Calculations on Zr2Al3C4 (P6_3/mmc) with DFT-LDA yield a volume per atom of 11.5 Å³ per atom. Calculations on Au3In2Ag (C2/m) (pressurized to 4 GPa) with rev-vdW-DF2 (remark: doubtful: it relaxed to a cell whose proportions differ from the given one's by over 8%) yield a volume per atom of 19.0 Å³ per atom. With DFT (PBE), we obtain for wurtzite zinc monoselenide a ρ of 5.066 g/cc, a mean NN distance of 2.485 angstrom, a cell parameter a of 4.052 angstrom, a lattice parameter c of 6.654 angstrom and an average nearest-neighbor distance at the 4-coordinate Se site of 2.486 angstrom. Measurements on it find a density of 5.26 g/cm³ (wurtzite, 300 K) and a = 3.996 Å (wurtzite, 298 K). Calculations on NaAgH2O2 (P21212) (+3% uniaxial strain along [100]) with DFT (PBEsol) yield a cell parameter a of 6.586 angstrom, a cell parameter along the b axis of 6.670 angstrom, a lattice parameter c of 2.939 angstrom, a ρ of 4.240 g/cc, a mean NN distance of 1.391 angstrom and a shortest Na–X distance (X in the first shell) of 2.304 angstrom. Calculations on L12 Pt3In with DFT (PBEsol) yield a DOS within ~0.2 eV of EF of 0.741 states/eV per atom and an average electron speed at the Fermi level of 3.976 10⁵ m/s. Calculations on YTi2TaO8 (I-4m2) with DFT (PBE) yield a ρ of 5.390 g/cc, a mean NN distance of 1.874 angstrom, a cell parameter a of 6.915 angstrom, a lattice parameter c of 6.360 angstrom and an average nearest-neighbor distance at the 4-coordinate Ti site of 1.818 angstrom. Calculations on HfO2 (P42/nmc) with DFT (PBEsol) (remark: without LO-TO splitting) yield an ω_max(Γ) of 674 cm-1. When HfO2 (P21/c) is measured, the highest zone-centre phonon is 773 cm⁻¹ (Raman scattering). Calculations on hafnium nitride bromide (Pmmn) (pressurized to 4 GPa) with PET-OMat-S+D3(BJ) (machine-learned potential) yield a volume per atom of 19.2 Å³ per atom. In the lab, HfNBr (Pmmn) at ambient pressure shows a volume of 21.12 Å³/atom (diffraction). With HSE06@PBE, we obtain for 2H-molybdenum(IV) telluride (biaxial ε∥ = +0.75%, (0001) plane) a theoretical direct gap Eg,dir of 1.410 eV. When MoTe2 (P63/mmc) is measured, the smallest direct gap is 1.06 eV (roughly, as the A exciton's energy, at an unstated temperature, by spectroscopic ellipsometry, on exfoliated multilayer flakes). Calculations on selenium monosulfide (C2) (C2 atomic arrangement with 33% mixed pairs) with PBE+D3(BJ) (remark: doubtful) yield an energy difference ΔE with respect to the C2 arrangement having 100% dissimilar-atom pairs of -10.36 meV per atom. Calculations on Ca2AsI (R-3m) with DFT (PBEsol) yield a theoretical direct gap Eg,dir of 1.682 eV. Calculations on Co4NiSi10 (R-3m) (+3% shear strain between [1-100] and [0001]) with DFT (PBEsol) yield a theoretical bandgap of 0.00 eV. With MACE-MPA-0+D3(BJ) (machine-learned potential), we obtain for LiNaO (P4/nmm) (biaxial ε∥ = -2.4%, (001) plane) an E_strain of 4.909 meV per atom and a ⟨σ∥⟩ (tension positive) of -3.550 GPa. With hybrid DFT (HSE06), we obtain for SnPb3S4 (Pm-3m) (keeping the SnPb3Se4 lattice) a theoretical bandgap of 0.30 eV. Calculations on HfWSi (Ima2) with DFT (PBE) yield a DOS within ~0.2 eV of EF of 0.523 states/eV per atom. With DFT (PBE), we obtain for an ultrathin sheet of tin(II) oxide (ε = +4.8% along the shortest lattice translation, zero transverse strain) a minimum optical phonon frequency ω_min at the Γ point (imaginary modes negative) of 94.61 cm-1.